Computed values

PET-MAD-S 1.6 (machine-learned potential) predicts that Ge7C in P3m1 has a second-order elastic constant C44 of 40.71 GPa. DFT-PBEsol predicts that AuPd3Sn4 in C2/m has a formation energy from the elements of -0.47 eV atom⁻¹. MACE-MPA-0 (machine-learned potential) predicts that CaMnAsBi in I4/mmm (+3% biaxial strain in the (001) plane) has a cell volume per atom of 25.9 Å^3/atom. PET-OMat-S+D3(BJ) (machine-learned potential) gives Hg2SSe in P3m1 a bulk elastic modulus of 51 GPa. DFT-PBEsol predicts that MoVTaO8 in Cm has an average electron effective mass of 1.12 m0. HSE06@PBE predicts that Sr2GaTaO6 in I4/m (-3% uniaxial strain along [001]) has a calculated energy band gap of 5.99 eV. Measurements on Ga4Eu (I4/mmm) find a saturation moment per atom of 1.4 μB (BaAl4-type tetragonal, single crystal, in a saturating field, 2 K, isothermal magnetisation). LAK gives Ga4Eu in I4/mmm a net spin moment of 1.38 μ_B/atom. DFT-PBE gives MoW2O9 in Cmmm (at a pressure of 2.5 GPa) (remark: doubtful: the gap is so narrow that the bands may be inverted) an average electron effective mass of 0.24 m0. DFT (r2SCAN) predicts that Pb2Cs2Cl3IBr2 in Pmm2 has a cell volume per atom of 40.7 Å^3/atom. As measured, unstrained AlAg (R-3m) has a volume of 17.18 Å³/atom (diffraction). EAM (force field) predicts that AlAg in Pmmn (ε_biax = +1.2% in the (010) plane) (remark: doubtful: it relaxed to a cell whose proportions differ from the given one's by over 8%) has a cell volume per atom of 16.8 Å^3/atom. rSCAN predicts that Ge3Si3N8 in R-3m (ε_biax = +1.5% in the (0001) plane) has an average electron effective mass of 0.28 m0. DFT-PBEsol predicts that SnSi3O8 in Pmmm (ε_biax = +1% in the (001) plane) has an average electron effective mass of 0.33 m0. PBE+D3(BJ) gives MoReS2Te2 in P-6m2 (at 3 GPa) a lattice parameter a of 3.339 angstrom, a unit-cell edge length c of 12.28 angstrom, a volumetric mass density of 8.424 g/cc, a mean NN distance of 2.541 angstrom, a minimum distance from S to its nearest neighbors of 2.396 angstrom and a d_max from S to its first coordination shell of 2.396 angstrom. AM05 gives ZnPdMn2 in P4/mmm (ε_biax = +2.4% in the (001) plane) (remark: not the ground state) an electronic density of states near the Fermi level (within about 0.2 eV) of 0.669 states/eV per atom, a ⟨vF⟩ of 4.183 10⁵ m/s, a spin polarisation in the vicinity of the Fermi level of -42.69 % and a max. atomic spin moment ms of 3.629 Bohr magnetons. DFT-PBEsol predicts that AlLiS2 in Pmmm (remark: without LO-TO splitting) has a maximum zone-center phonon frequency (no LO-TO splitting) of 512 cm^-1. DFT (r2SCAN) gives Zn5CdS6 in P3m1 a calculated minimum direct energy gap of 2.183 eV. DFT-PBEsol gives W2VN3 in P-6 a cell volume per atom of 10.2 Å^3/atom. Experiment gives LiInS2 (orthorhombic wurtzite-type (beta-NaFeO2 type), Pna21) a band gap of 3.57 eV (single crystal, 300 K, optical absorption edge). revPBE predicts that LiInS2 in Pmmm has a calculated minimum direct energy gap of 0.378 eV. PBE+D3(BJ) predicts that CuP2SbSe6 in P-31c ((11-20)-plane biaxial strain: +1.6%, cell clamped out of plane) has an average electron effective mass of 0.19 m0. DFT-PBEsol predicts that LiS in P6_3/mmc (remark: without LO-TO splitting) has a maximum zone-center phonon frequency (no LO-TO splitting) of 454 cm^-1. DFT (r2SCAN) gives Hf6CN5 in C2/m (+0.8% uniaxial strain parallel to [100]) a d_max from Hf to its first coordination shell of 2.328 angstrom and a mean transverse strain ε_trans of -0.147 %. WC predicts that a nanosheet of VS2 (using the VSe2 cell parameters) has a spin polarisation in the vicinity of the Fermi level of 3.81 %. SevenNet-0 (machine-learned potential) gives GeSiN2O in Cm a formation energy from the elements of -1.14 eV atom⁻¹. DFT-PBE gives kyanite (Al2SiO5) (+3% uniaxial strain parallel to [001]) an average electron effective mass of 0.40 m0. Experimentally, PVO4 (Cmcm) has an ordered moment of 0.8 μB (for V, at 2 K, by neutron diffraction, on a powder). DFT (LDA) predicts that CrVO4-type PVO4 (spins antiparallel between neighbouring (001) planes) has a max. atomic spin moment ms of 1.710 Bohr magnetons. PW91 predicts that AlGa2InO6 in R3 (remark: doubtful: it includes the strain energy of another functional's geometry) has a formation energy from the elements of -2.02 eV atom⁻¹. rVV10 predicts that KIn2Ga in F-43m has a calculated energy band gap of 0.00 eV. DFT-PBEsol predicts that TeMoO6 in P4/mbm (at 15 GPa) (remark: doubtful) has an average electron effective mass of 0.15 m0. MACE-MPA-0+D3(BJ) (machine-learned potential) gives ZnO in P63mc a cell volume per atom of 12.2 Å^3/atom. DFT-PBE predicts that a nanosheet of GeTaVS6 (uniaxially strained in-plane by +1.5%, normal to a shortest lattice vector) has an ionization potential (IP) of 5.73 eV. MACE-MPA-0 (machine-learned potential) predicts that Cu3PtAs2 in P-4m2 has a shear modulus (VRH average) of 10.13 GPa, a Young's modulus (Voigt–Reuss–Hill average) of 29.52 GPa, a second-order elastic constant C11 of 138.2 GPa, a second-order elastic constant C12 of 88.53 GPa, a second-order elastic constant C13 of 98.32 GPa and a second-order elastic constant C33 of 174.3 GPa. DFT (LDA) gives Ba2AuGaCl8 in P4mm (remark: doubtful) an electronic density of states near the Fermi level (within about 0.4 eV) of 0.130 states/eV per atom.